First-principles data

Ba3CaMgSi2N6 (Fdd2) by r2SCAN → energy of formation -1.18 eV per atom
Ba3CaBe4(CN2)2N4 (P4/nbm), site: Ba1 by an estimate of Ce³⁺'s light (PBEsol ΔSCF and a learned potential's force constants) → estimated Stokes shift of Ce³⁺ 0.52 eV, estimated width of each of Ce³⁺'s two emission bands at 300 K 295 meV
MnAl2SnN4 (I-4, tetragonal) by r2SCAN → bulk modulus 174 GPa
Ti6MnCu4Cd2 (I4/mmm) by r2SCAN → energy of formation -0.10 eV per atom
KBaNiUO6 (P4/nmm) by r2SCAN+U → shear modulus 62 GPa, Young's modulus 157 GPa
BeGa2SiN4 (Pna21), (100) surface by r2SCAN → surface energy 1.55 J/m²
Mo2Si2Te7 (C2, monoclinic) by r2SCAN+rVV10 → shear modulus 12 GPa, Young's modulus 31 GPa
Mn2InN (P4/nmm, tetragonal) by r2SCAN → largest atomic moment 3.44 μB, magnetisation 0.00 T, size of the spin polarisation at Fermi level 0.00 %, lead of parallel spins over the best other order -241 meV per magnetic atom
ScIn2GaO6 (R3, rhombohedral) by r2SCAN → bulk modulus 187 GPa
CrFeCo3RhSi2 (Pmm2, orthorhombic), dilute Cu impurity by r2SCAN → heat of solution of Cu 0.62 eV, heat of solution of Cu at saturation 0.62 eV, change of volume by one atom of Cu -2.9 Å³, excess of the heat at saturation over that from the element 0.00 eV
Ni9ZnGa8 (P-31m, trigonal) by r2SCAN → volume 11.9 Å³ per atom
Gd3NTe3 (Cmce, orthorhombic) by r2SCAN+rVV10 → calculated least direct gap 1.05 eV
Nb12O29 (C2/m) by r2SCAN → shear modulus 63 GPa, Young's modulus 168 GPa
ordered HfZnGe0.5Si0.5 (C2/m, monoclinic) by r2SCAN → volume 16.5 Å³ per atom
(310)-oriented sulvanite-type Cu3TaSe4 surface by r2SCAN (remark: may be polar) → surface energy 0.62 J/m²
NaSr6O6(O2) (P21/m, monoclinic) by PBEsol (remark: the magnetic order is undecided) → net moment 0.07 μB per atom